First-principles data

Task: estimate the GGA-PBE result for Cd2HgS3 (Imm2) (-1.5% biaxial strain in the (001) plane).
Answer: average volume per atom 26.3 Å^3/atom

Task: estimate the GGA-PBEsol result for Au2Ni2Pd2InGe (P3m1).
Answer: average volume per atom 15.3 Å^3/atom

Task: estimate the DFT-LDA result for MgIn2GeO6 (P-6m2) (external pressure of 6 GPa).
Answer: average volume per atom 11.1 Å^3/atom

Q: What does r²SCAN give for zinc-blende cadmium(II) selenide (F-43m)?
A: The average volume per atom is 28.8 Å^3/atom.
As measured, CdSe (P63mc) has a volume of 28.05 Å³/atom (diffraction).

Q: What does r²SCAN+SOC give for HfSnO4 (P-4m2)?
A: The average volume per atom is 11.3 Å^3/atom.

Task: estimate the r²SCAN result for M-type LuTaO4 (C2/c) (at 5 GPa).
Answer: average volume per atom 11.6 Å^3/atom
In experiments on LuTaO4 (P2/c) at ambient pressure, the volume is 11.92 Å³/atom (diffraction).

Q: What does rev-vdW-DF2 give for iron dichloride (R-3m) (biaxial ε∥ = +0.75%, (0001) plane)?
A: The average volume per atom is 20.5 Å^3/atom.
In experiments on unstrained FeCl2 (R-3m), the volume is 21.91 Å³/atom (diffraction).

Q: What does GFN1-xTB (tight binding) give for ordered Sn0.25Si0.25Ge0.5 (Fmm2)?
A: The average volume per atom is 26.7 Å^3/atom.

Task: estimate the MACE-MPA-0 (machine-learned potential) result for NiCdInZn (P4mm).
Answer: average volume per atom 17.3 Å^3/atom

Q: What does GGA-PBE give for ordered InP0.5As0.5 (P-4m2)?
A: The average volume per atom is 28.0 Å^3/atom.

Task: estimate the MACE-MPA-0 (machine-learned potential) result for cubic MnZrF6 (Fm-3m).
Answer: average volume per atom 18.3 Å^3/atom

Task: estimate the GGA-PBEsol result for LaBiAl2O6 (R32).
Answer: average volume per atom 10.8 Å^3/atom

Task: estimate the PET-OMat-S (machine-learned potential) result for ordered Ta0.5Nb0.5P (Imm2).
Answer: average volume per atom 16.0 Å^3/atom

Q: What does GGA-PBEsol give for YFeO3 (P63/mmc) (remark: not the ground state)?
A: The average volume per atom is 12.2 Å^3/atom.
Experiment gives YFeO3 (Pnma) a volume of 11.19 Å³/atom (diffraction).

Q: What does PBE+D3(BJ) give for TiSnSe4 (P3m1) (under uniaxial strain of +1.5% in the [0001] direction)?
A: The average volume per atom is 23.8 Å^3/atom.

Task: estimate the PET-OMat-S (machine-learned potential) result for ordered Hf0.5Ti0.5Si (P21/m) (under uniaxial strain of +1% in the [010] direction).
Answer: average volume per atom 16.2 Å^3/atom